Simulation summary

formula; symmetry; system; functional; remark; result; observed
B1 AlN; -; under uniaxial strain of +2% in the [111] direction, other dimensions fixed; SevenNet-l3i5 (machine-learned potential); -; "strain energy 6.423 meV per atom; σ (uniaxial, tension positive) 12.15 GPa"; -
zinc-blende CdS; -; -1% (001) biaxial strain; GGA-PBE; -; "strain energy 0.917 meV per atom; ⟨σ_∥⟩ (tension positive) -0.484 GPa"; -
rhombohedral Be₃ZnSSe₃; R3m, rhombohedral; -; GGA-PBE; -; formation enthalpy -0.80 eV per atom; -
hexagonal YSc; P6̄m2, hexagonal; under uniaxial strain of +0.75% in the [0001] direction; GGA-PBE; -; "mean density of states in a window of roughly ±0.2 eV centred on E_F 1.937 states/eV per atom; mean magnitude of the group velocity on the Fermi surface 2.540 10⁵ m/s"; -
orthorhombic ZrGeO₄; Cmmm, orthorhombic; under uniaxial strain of +2% in the [100] direction; mBJ; -; computed E_gap 2.83 eV; -
hexagonal Sn₃Sb₄; P6₃/m, hexagonal; -; GGA-PBEsol; -; volume 28.0 Å³/atom; -
orthorhombic BaY₂MnO₅; Immm, orthorhombic; under uniaxial strain of -0.8% in the [100] direction; GGA-PBEsol; -; "mean density of states in a window of roughly ±0.2 eV centred on E_F 0.224 states/eV per atom; near-E_F spin polarization -47.80 %; maximum spin magnetic moment on a single atom 3.684 Bohr magnetons"; -
tetragonal ordered PbSe₀.₅Te₀.₅; P4mm, tetragonal; under uniaxial strain of -0.5% in the [001] direction; GFN1-xTB (tight binding); -; lowest q = 0 optical phonon frequency ν_opt (minus sign if imaginary) -29.16 cm⁻¹; -
face-centered cubic Co; -; -; r²SCAN; -; "mean density of states in a window of roughly ±0.2 eV centred on E_F 0.641 states/eV per atom; mean magnitude of the group velocity on the Fermi surface 5.477 10⁵ m/s; near-E_F spin polarization -59.98 %; G_H 112.5 GPa; Young's modulus (Voigt–Reuss–Hill average) 287.9 GPa; elastic stiffness constant C11 296.2 GPa"; "Young's modulus 199.7 GPa (β (fcc), 298 K), C11 225 GPa (298 K); Co (P63/mmc): shear modulus 76.532 GPa"
trirutile Ta₂VO₆; -; ↑↓↑↓ spin stacking of (001) planes; GGA-PBEsol; -; "maximum spin magnetic moment on a single atom 2.100 Bohr magnetons; energy relative to the ferromagnetically initialized configuration -31.85 meV per V atom"; -
monoclinic PtNi₃Al₄; Pm, monoclinic; -; GGA-PBEsol; -; formation enthalpy -0.68 eV per atom; -
BiTe; P-3m1; +1.2% biaxial strain in the (0001) plane; PBE+D3(BJ); -; relative change in the (0001) interplanar spacing -1.317 %; -
rhombohedral Li₂SbNbO₆; R3̄, rhombohedral; under uniaxial strain of -1% in the [112̄0] direction; GGA-PBEsol; -; "lattice constant a 5.139 Å; cell length c 13.78 Å; crystal density 5.158 g/cm^3; nearest-neighbor distance averaged over all atoms 1.959 Å; minimum first-shell coordination distance d_min of Nb 1.973 Å; distance from Nb to its farthest first-shell neighbor 1.979 Å"; -
tetragonal LiNd₂AgSb₄; P4̄m2, tetragonal; -; GGA-PBE; -; volume 25.7 Å³/atom; -
monoclinic Ca₂VNi₃O₈; P2/c, monoclinic; -; PBE+U; -; formation enthalpy -2.09 eV per atom; -
monoclinic SiTeI₂; C2/m, monoclinic; -; PET-OMAD-S (machine-learned potential); doubtful: it includes the strain energy of another functional's geometry; formation enthalpy -0.02 eV per atom; -
ScInN2; R-3m; -; RPBE; -; computed lowest direct band-gap energy E_dir 2.256 eV; -
trigonal MoSi₄C₅; P3m1, trigonal; under uniaxial strain of +0.8% in the [112̄0] direction; GFN1-xTB (tight binding); -; "mean density of states in a window of roughly ±0.2 eV centred on E_F 0.304 states/eV per atom; strain energy 0.557 meV per atom; σ (uniaxial, tension positive) 2.117 GPa"; -
monoclinic ordered SnS₀.₅Se₀.₅; P2₁/m, monoclinic; -; HSE06@PBE; -; computed E_gap 0.93 eV; -
La2GaInO6; P4/mmm; -; MACE-MPA-0 (machine-learned potential); without LO-TO splitting; highest phonon wavenumber at q = 0 (without LO–TO splitting) 787 cm⁻¹; -
hexagonal Li₂S; P6₃/mmc, hexagonal; -; SevenNet-l3i5 (machine-learned potential); -; volume 14.3 Å³/atom; Li2S (Fm-3m): volume 15.62 Å³/atom (diffraction)
alpha-Ge; -; -; DFT-LDA; -; "Voigt-Reuss-Hill Poisson ratio ν_VRH 0.197; empirically estimated Vickers hardness 8.359 GPa; longitudinal sound velocity v_l (polycrystalline) 5.156 km s⁻¹; polycrystalline shear wave velocity 3.167 km s⁻¹; Debye temperature Θ_D from the average sound velocity 372.2 K"; Poisson's ratio 0.26 (diamond, 300 K), microindentation hardness 800 kgf/mm² (single crystal), longitudinal speed of sound 5.41 km/s, transverse speed of sound 3.18 km/s (298 K, quasi-isotropic), Debye temperature 374 K (pure)
trigonal Ge₂In₂O₅; P3̄m1, trigonal; -; HSE06@PBE; -; computed lowest direct band-gap energy E_dir 1.307 eV; -
monoclinic ordered In₀.₇₅Al₀.₂₅Sb; Cm, monoclinic; Cm ordered phase, 42% dissimilar pairs; PET-OMAD-S (machine-learned potential); -; formation enthalpy -0.08 eV per atom; -